compound	symmetry	case	experiment	method	remark	result
Ba₂IrO₄	I4/mmm	-	-	r2SCAN, from the optical spectrum	-	plasma energy of the free electrons 2.49 eV
RbInAl2Te5	Cm	-	-	r2SCAN+rVV10	-	volume 35.6 Å³ per atom
Sn3RuMoO4	R3m	-	-	GGA-PBE	-	volume 17.5 Å³ per atom
In₃Te₄Cl	Cm	-	-	r2SCAN+rVV10	-	density 5.19 g/cm³; energy above competing phases 17 meV/atom; cohesive energy 2.98 eV/atom
BaGaO(BO₃)	P3	-	-	HSE	-	calculated least direct gap 5.59 eV
WNiB₂(013) slab	Pmma	NSP calculation	-	r²SCAN	-	work function 4.75 eV
NbHTe2	R3m	-	-	r2SCAN+rVV10	-	energy of formation -0.56 eV per atom
ScAg₂Zn₃	P4/mmm	-	-	r2SCAN+rVV10, from the Fermi surface	-	mean plasma frequency 5.78 eV
Ag2ZnTeI2	Pmn21	-	-	r2SCAN+rVV10	-	mean electron mass 0.17 electron masses
Na3NbO4	I-42m	-	Na3NbO4 (cubic): density 3.83 g/cm³	r²SCAN	-	density 2.96 g/cm³; energy above competing phases 69 meV/atom; cohesive energy 5.00 eV/atom
marcasite-type OsP2	Pnnm	-	-	r2SCAN, of the electrons alone, at long wavelengths	-	refractive index 4.020; birefringence 0.463
KVWO₆	Cc	-	-	at 0 K, r2SCAN	-	largest clamped Pockels coefficient r 40.00 pm/V; clamped n³r in the best direction 365.7 pm/V; largest clamped n³r over the permittivity along the field 16.23 pm/V
KAu₅	P6/mmm	-	-	r2SCAN, from the optical spectrum	-	plasma energy of the free electrons 5.58 eV
TlScO2	R-3m	-	-	HSE	-	calculated least direct gap 1.75 eV
MoReO₄F₂	P4/mmm	-	-	r2SCAN+rVV10, from the optical spectrum	-	plasma energy of the free electrons 5.41 eV
BaGe5	Imma	-	-	r2SCAN+rVV10, from the Fermi surface	-	mean plasma frequency 4.90 eV
LiY₂Ti₂O₅S₂	Immm	-	-	r²SCAN	-	calculated band gap 0.00 eV
CsAu(IO₃)₄	C2	-	volume 17.16 Å³/atom (293 K, diffraction)	r²SCAN	-	volume 17.6 Å³ per atom
AlO(OH)	Pmn21	-	-	r2SCAN, for one domain at 0 K	-	size of the longitudinal piezoelectric coefficient d along c 4.9 pC/N
Pd₃ZnPbS₂	R-3m	-	-	GGA-PBEsol	-	net moment 0.00 μB per atom
CaGaSn	P63/mmc	-	-	GGA-PBEsol	-	density 5.11 g/cm³; states at Fermi level 0.15 per eV per atom
NaSnN	P6₃mc	-	-	r2SCAN with independent particles and rev-vdW-DF2's gap, where absorption reaches 1 per μm	by direct transitions alone, 0.43 eV above the indirect gap	photon energy at which absorption reaches 1 per μm 1.46 eV
Ba(ClO2)2	C2/m	-	-	GW (G₀W₀@r2SCAN)	-	calculated band gap 6.07 eV
LiMn₂CuAs₂	Ibam	-	-	HSE	-	calculated least direct gap 1.10 eV
KC₈	R3m	-	-	r2SCAN+rVV10	-	net moment 0.00 μB per atom
Tl₂SnI₄	Pbam	-	-	HSE06 with spin-orbit coupling	-	calculated band gap 2.34 eV
BaCu₂Te₂	Pnma	-	-	HSE	-	calculated least direct gap 1.28 eV
RbHgScSe₃	Cmcm	gap: own, wavelength: 2000, thickness: 500	-	r2SCAN+rVV10 with independent particles and r2SCAN+rVV10's gap, at 2000 nm	-	refractive index at 2000 nm, if that lies below the direct gap 2.73; birefringence at 2000 nm, if that lies below the direct gap 0.414
Ni₂PdZn₂	I4/mmm	-	-	r²SCAN	-	spin polarisation of the current, negative for the minority spin 0.0 %; lowest plasma frequency of any direction 5.19 eV; highest plasma frequency of any direction 5.48 eV; resistivity times mean free path 9.7 10⁻¹⁶ Ω m²; resistivity times mean free path, along the best axis 9.7 10⁻¹⁶ Ω m²; resistivity times mean free path, along the worst axis 9.8 10⁻¹⁶ Ω m²
KNbCl₆	I-4	temperature: 600, doping: 21	-	a constant relaxation time in r2SCAN with spin-orbit coupling	-	Seebeck coefficient with 10²¹ electrons per cm³ at 600 K from the bands alone -197 μV/K; Seebeck coefficient with 10²¹ holes per cm³ at 600 K from the bands alone 208 μV/K
CaRh₆BeSi₃	P-6m2	-	-	r²SCAN	-	density 8.09 g/cm³; cohesive energy 5.56 eV/atom; states at Fermi level 0.492 per eV per atom
HgAs₂	P-3m1	-	-	r2SCAN+D4	-	least vertical distance from the holes' band to the next, near its edge 0.78 eV; hole mass in the lightest direction 0.10 mₑ; hole mass in the heaviest direction 3.05 mₑ; holes' distance to the next band at their edge 0.88 eV